Computed values

At the TPSSh level, SnTiS2Se2 (space group P3m1) (external pressure of 8 GPa) (remark: doubtful: the gap is so narrow that the bands may be crossed or inverted) shows a calculated smallest direct gap of 0.398 eV. According to r2SCAN, YNbO4 (space group P2/c) (+2.4% uniaxial strain along [100]) has a calculated smallest direct gap of 4.177 eV. Experimentally, unstrained YNbO4 (monoclinic fergusonite, C2/c) has a band gap of 4.55 eV (powder, UV-vis diffuse reflectance).